DFT results

When GeTe in P42/ncm is calculated with r2SCAN, the average volume per atom is 30 Å³/atom. As measured, GeTe (Fm-3m) has a volume of 27.16 Å³/atom (diffraction).
When CuGeAsTe in P2/m, no. 10 is calculated with r²SCAN+rVV10, the average volume per atom is 24 Å³/atom.
We ran r2SCAN on InNa5O4 in Pmmn, no. 59 and found that its average volume per atom is 15 Å³/atom.
When M-YTaO4 in C2/c is calculated with r2SCAN, the average volume per atom is 12 Å³/atom. Experiment gives YTaO4 (P2/c) a volume of 12.22 Å³/atom (diffraction).
When Hf8Ga3Ge11BiTe in Amm2, no. 38 is calculated with r2SCAN, the average volume per atom is 19 Å³/atom.
We ran r2SCAN on AcSi in Cmcm, no. 63 and found that its average volume per atom is 29 Å³/atom.
When RuPdSbTe3 in P2_1, no. 4 is calculated with r²SCAN+rVV10, the average volume per atom is 23 Å³/atom.
When VK2Te3O12 in R-3m, no. 166 is calculated with r²SCAN+rVV10, the average volume per atom is 14 Å³/atom.
When NbCaO3 in P-1, no. 2 is calculated with r2SCAN, the average volume per atom is 13 Å³/atom.
We ran r²SCAN+rVV10 on Ti6S7 in Imm2, no. 44 and found that its average volume per atom is 15 Å³/atom.
We ran r2SCAN on Zn3Ni8GeSi12 in I-4m2, no. 119 and found that its average volume per atom is 13 Å³/atom.
We ran r2SCAN on alpha-bismuth(III) oxide and found that its average volume per atom is 17 Å³/atom. Experimentally, it has a volume of 16.47 Å³/atom (diffraction).
We ran r2SCAN on CuIr2O6 in Cmmm and found that its average volume per atom is 10 Å³/atom.
We ran r²SCAN+rVV10 on scandium(III) telluride in P2_1/m, no. 11 and found that its average volume per atom is 30 Å³/atom. In the lab, Sc2Te3 (Fddd) shows a volume of 29.41 Å³/atom (298 K, diffraction).
We ran r2SCAN on V2PtO6 in C2/c, no. 15 and found that its average volume per atom is 14 Å³/atom.
We ran r²SCAN+rVV10 on Ir3La in P6_3/mmc, no. 194 and found that its average volume per atom is 18 Å³/atom.
When Ru2CsAs2 in I4/mmm, no. 139 is calculated with r2SCAN, the average volume per atom is 24 Å³/atom.
We ran r²SCAN+U on Ni5Ta3O12 in Cc and found that its average volume per atom is 11 Å³/atom.
We ran r²SCAN+rVV10 on AgKSe in P4/nmm, no. 129 and found that its average volume per atom is 25 Å³/atom. Experiment gives AgKSe (P4/nmm) a volume of 25.84 Å³/atom (diffraction).
When AlW2Ta in P4/nmm, no. 129 is calculated with r2SCAN, the average volume per atom is 16 Å³/atom.
We ran r2SCAN on HfCo2Ge in P6_3/mmc, no. 194 and found that its average volume per atom is 14 Å³/atom.
We ran r²SCAN+rVV10 on Bi6InMg8 in R-3, no. 148 and found that its average volume per atom is 28 Å³/atom.
We ran r2SCAN on Ag2CrS2F in P-3m1 and found that its average volume per atom is 16 Å³/atom.
When ErAgSe2 in P212121 is calculated with r2SCAN, the average volume per atom is 24 Å³/atom. Measurements on it find a volume of 24.79 Å³/atom (diffraction).